Computed values

* MnCoPt2 (Pmmm, no. 47): DFT-PBE lattice constant a 2.747 Å, lattice constant b 3.711 Å, lattice constant c 5.480 Å, density 14.98 g/cm³, mean distance to the nearest neighbour 2.679 Å
* CoNi2Sn6 (I4/mmm, no. 139), (001) biaxial strain, ε = -2.4%: CHGNet 0.3.0 (machine-learned potential) volume 20 Å³ per atom
* MgBiSbSe4 (C2/m, no. 12): DFT-PBE shortest distance from Se to its first shell of neighbours 2.640 Å, longest distance from Se to its first shell of neighbours 3.161 Å
* HgCl (I4/mmm), +2% biaxial strain in the (100) plane: rev-vdW-DF2 (remark: doubtful) hole mass (harmonic mean over directions) 0.932 m_e
* ordered Cd0.625Zn0.375S (Cm, no. 8): DFT-PBE hole mass (harmonic mean over directions) 0.352 m_e
* ZrSnS4 (P-4m2, no. 115): DFT (LDA) (remark: doubtful) density of states within about 0.2 eV of the Fermi level 0.132 states/eV per atom
* Al2O3 (Pna2_1, no. 33), (001) biaxial strain, ε = -1%: rigid-ion Morse (force field) volume 9 Å³ per atom; vs measured: unstrained Al2O3 (Pna21): volume 9.03 Å³/atom (diffraction)
* zinc-blende ScN: DFT-PBEsol density 3.455 g/cm³, mean distance to the nearest neighbour 2.096 Å, lattice constant a 4.840 Å, mean distance from the Sc site to its 4 nearest neighbours 2.096 Å; vs measured: ScN (Fm-3m): density 4.298 g/cm³ (X-ray)
* spinel Ge3N4: PET-MAD-S 1.6 (machine-learned potential) energy relative to the I-43d structure 51.68 meV/atom
* Na2Mg2SiSe (Pmm2): SevenNet-l3i5 (machine-learned potential) volume 27 Å³ per atom
* Li (Fm-3m): DFT-PBEsol (remark: doubtful) Poisson's ratio (Hill average) 0.319; vs measured: Li (Im-3m): Poisson's ratio 0.362
* SiSe2 (I-42d, no. 122), in the unit cell of GeSe2: DFT-r2SCAN hole mass (harmonic mean over directions) 1.227 m_e